First-principles data

Task: estimate the DFT (PBEsol) result for tetragonal strontium gallium tantalum oxide Sr2GaTaO6 (I4/m, No. 87) (-1% uniaxial strain along [001]).
Answer: mean transverse strain 0.341 %

Task: estimate the Stillinger-Weber (force field) result for rhombohedral Zn5STe4 (R3m, No. 160).
Answer: bulk modulus 69 GPa

Task: estimate the rSCAN result for cubic Zr4CN3 (Pm-3m, No. 221) (-4.5% biaxial strain in the (001) plane, other dimensions held).
Answer: theoretical band gap 0.00 eV

Task: estimate the PBE+D3(BJ) result for hexagonal Pb2KPCl2 (P-6m2, No. 187) (remark: without LO-TO splitting).
Answer: top optical phonon 239 cm⁻¹

Task: estimate the PBE+D4 result for Sb (Pm-3m).
Answer: mean Fermi velocity 15.83 10⁵ m/s

Q: What does PET-OMat-S (machine-learned potential) give for orthorhombic MoVGe2Si2 (F222, No. 22)?
A: The energy of formation is -0.26 eV per atom.

Task: estimate the DFT-LDA result for rhombohedral Sn2GeSi (R3m, No. 160) (-3% uniaxial strain along [0001]).
Answer: lattice constant a 4.255 Å, lattice constant c 20.52 Å, density 5.237 g/cm³, mean distance to the nearest neighbour 2.545 Å, shortest distance from Ge to its first shell of neighbours 2.527 Å and longest distance from Ge to its first shell of neighbours 2.589 Å

Task: estimate the DFT (PBE) result for Mn6IrFeN2 (Fm-3m) (-2.4% biaxial strain in the (001) plane).
Answer: density 9.953 g/cm³, mean distance to the nearest neighbour 1.991 Å, shortest distance from Mn to its first shell of neighbours 1.827 Å, longest distance from Mn to its first shell of neighbours 1.893 Å and strain normal to the (001) plane 1.163 %

Q: What does PBEsol+D3(BJ) give for orthorhombic Cd3SeTe2 (Imm2, No. 44)?
A: The hole mass (harmonic mean over directions) is 0.125 m_e.

Q: What does r2SCAN meta-GGA give for trigonal Ga3Te2S (P-3m1, No. 164) (P-3m1 order with 33% unlike pairs)?
A: The density of states within about 0.4 eV of the Fermi level is 0.390 states/eV per atom.

Task: estimate the DFT (PBE) result for cubic Mg-Ti compound Mg7Ti (Fm-3m, No. 225).
Answer: bulk modulus 42 GPa

Q: What does PBE+D3(BJ) give for rhombohedral indium selenide InSe (R3m, No. 160) (+1.5% biaxial strain in the (0001) plane)?
A: The strain normal to the (0001) plane is -1.215 %.

Task: estimate the PET-MAD-S 1.6+D3(BJ) (machine-learned potential) result for orthorhombic Zn3HgSe2Te2 (Pmm2, No. 25) (+1.5% uniaxial strain along [100], other dimensions held).
Answer: lowest optical phonon at the zone centre (negative if imaginary) 27.15 cm⁻¹

Task: estimate the r2SCAN meta-GGA result for tetragonal potassium lithium copper bromide KLiCu2Br6 (I-4m2, No. 119) (at 1.5 GPa).
Answer: lattice constant a 7.074 Å, lattice constant c 10.20 Å, density 4.248 g/cm³, mean distance to the nearest neighbour 2.639 Å and mean distance from the K site to its 12 nearest neighbours 3.561 Å

Q: What does DFT (PBEsol) give for trigonal Cu3Se2Te (P3m1, No. 156) (+2% biaxial strain in the (0001) plane) (remark: doubtful)?
A: The strain normal to the (0001) plane is -1.152 %.

Experimentally, TlS (I4/mcm) has a volume of 25.76 Å³/atom (diffraction).
Q: What does r2SCAN meta-GGA give for tetragonal TlS (I4/mcm, No. 140)?
A: The volume is 26.7 Å³ per atom.

Q: What does DFT (PBEsol) give for trigonal WTeReSe9 (P3m1, No. 156)?
A: The volume is 24.7 Å³ per atom.

Q: What does DFT (PBE) give for a 2D sheet of tin oxide SnO2 (+2% uniaxial strain in its plane, at right angles to a shortest lattice vector)?
A: The ionization potential is 8.27 eV.

Task: estimate the DFT-LDA result for MoReC2Te2 (P2/m) (on the lattice of MoReC2Se2).
Answer: mean distance to the nearest neighbour 2.148 Å and mean distance from the Te site to its 4 nearest neighbours 2.556 Å

As measured, PbI2 (P63mc) has a band gap of 2.49 eV (nanostructure, 27 nm, 4 K, band-edge exciton photoluminescence peak wavelength).
Q: What does rVV10 give for 4H-PbI2?
A: The theoretical band gap is 1.98 eV.

Q: What does PBEsol+D3 give for orthorhombic indium aluminum nitride In2AlN3 (Cmc2_1, No. 36) (+1.5% biaxial strain in the (100) plane)?
A: The hole mass (harmonic mean over directions) is 0.253 m_e, the energy relative to the unstrained cell is 5.346 meV/atom and the mean in-plane stress, positive in tension is 4.174 GPa.

Q: What does PBE+D3(BJ) give for trigonal Sn3TiS7Se (P3m1, No. 156) (-1.6% uniaxial strain along [1-100])?
A: The volume is 21.9 Å³ per atom.

Task: estimate the RPBE result for trigonal cadmium magnesium telluride CdMgTe2 (P3m1, No. 156).
Answer: volume 36.8 Å³ per atom

When SiC (6H, P63mc) is measured, the hole mass is 1 m_e.
Q: What does r2SCAN meta-GGA give for 15R-SiC?
A: The hole mass (harmonic mean over directions) is 0.594 m_e.

Task: estimate the DFT (PBE) result for orthorhombic Al4GaP3As2 (Imm2, No. 44) (+3% biaxial strain in the (001) plane).
Answer: volume 22.6 Å³ per atom

Task: estimate the MEAM (force field) result for Co3Cu (I4/mmm) (+0.8% biaxial strain in the (110) plane).
Answer: volume 11.5 Å³ per atom

Q: What does DFT (PBEsol) give for LuPb2NbO6 (P4/mmm) (remark: doubtful)?
A: The hole mass (harmonic mean over directions) is 0.798 m_e.

Task: estimate the DFT (PBEsol) result for triclinic chromium platinum cobalt oxide CrPt2CoO4 (P-1, No. 2) (+2.4% biaxial strain in the (010) plane) (remark: doubtful).
Answer: energy relative to the unstrained cell 15.58 meV/atom

Task: estimate the MEAM (force field) result for Fe3Co4 (R-3m).
Answer: bulk modulus 226 GPa

Task: estimate the DFT (PBEsol) result for trigonal Pt-Ni-Cu-Al compound Pt2NiCuAl5 (P3m1, No. 156) (at 1.5 GPa).
Answer: lattice constant a 4.023 Å, lattice constant c 10.23 Å, density 7.497 g/cm³, mean distance to the nearest neighbour 2.450 Å, shortest distance from Ni to its first shell of neighbours 2.373 Å and longest distance from Ni to its first shell of neighbours 2.940 Å

As measured, LiAl (Fd-3m) has a formation enthalpy of -13 kcal/mol (298 K).
Q: What does revPBE give for tetragonal Li-Al compound LiAl (P4/mmm, No. 123)?
A: The energy of formation is -0.08 eV per atom.

Task: estimate the GW (G0W0@PBE) result for tetragonal calcium selenide CaSe2 (I4/mmm, No. 139) (+3% uniaxial strain along [001]).
Answer: theoretical smallest direct gap 1.340 eV